Computed values

GGA-PBEsol predicts that zinc-blende HgSe in F-43m (+1.2% shear strain between [110] and [001]) has a calculated band gap of 0.00 eV. Experimentally, unstrained HgSe (F-43m) has a band gap of 0.0 eV (zero-gap material).
GGA-PBEsol predicts that CoFeAs in F-43m has a density of states N(E) averaged over approximately EF ± 0.2 eV of 1.208 states/eV per atom, a mean Fermi velocity ⟨vF⟩ of 2.689 10⁵ m/s, a spin polarization ratio near the Fermi energy of -60.29 % and a highest spin magnetic moment among all atomic sites of 1.171 Bohr magnetons.
PET-MAD-S 1.6 (machine-learned potential) gives YAl12 in Fm-3m a lowest optical-branch frequency at the BZ center (negative for an imaginary mode) of -53.70 cm⁻¹.
AM05 gives Y3PdNiCuSi3 in P-6 (remark: doubtful: it includes the strain energy of another functional's geometry) an E_f of -0.77 eV per atom.
TPSS predicts that Ge2H6O2S in Cmcm (uniaxial strain ∥ [010]: -0.75%) has an average electron effective mass of 0.82 m0.
GGA-PBEsol gives UAuSb2 in P4/nmm (+3% equibiaxial strain in (001)) a net spin moment of 0.00 μB/atom. In the lab, unstrained UAuSb2 (P4/nmm) shows a saturation moment per atom of 0.2 μB (1.9 K, spontaneous magnetization).
LDA predicts that Ag2HgSiSe2Te2 in Pm (remark: doubtful: it includes the strain energy of another functional's geometry) has an E − E(Fmm2 ordering) of -2.106 meV/atom.
PBEsol+DMFT gives cubic Mn3Ga in Fm-3m a largest persistent d-electron local moment in the paramagnet of 2.288 Bohr magnetons and a highest instantaneous on-site magnetic moment of the d electrons of 2.810 Bohr magnetons.